Simulation summary

GGA-PBEsol predicts that Ni3PdMn2 in P2/m, No. 10 (remark: doubtful: it relaxed to a cell whose proportions differ from the given one's by over 8%) has an average volume per atom of 12 Å^3/atom.

HSEsol gives Al2InAs2Sb in Cm, No. 8 an average volume per atom of 26 Å^3/atom.

GGA-PBEsol gives Al2CuAgTe4 in I-42m, No. 121 an average volume per atom of 28 Å^3/atom.

GGA-PBEsol predicts that Co5Mn in P4/mmm, No. 123 (remark: doubtful) has an average volume per atom of 10 Å^3/atom.

GGA-PBEsol gives MgCuSTe in Cc an average volume per atom of 23 Å^3/atom.

revTPSS predicts that ZnK4P2 in R-3m, No. 166 has an average volume per atom of 34 Å^3/atom. When ZnK4P2 (R-3m) is measured, the volume is 34.53 Å³/atom (diffraction).

r2SCAN-L predicts that VNb2C2 in P4/mbm, No. 127 has an average volume per atom of 11 Å^3/atom.

GGA-PBEsol gives Sn2Ge2RuP4 in P1, No. 1 an average volume per atom of 20 Å^3/atom.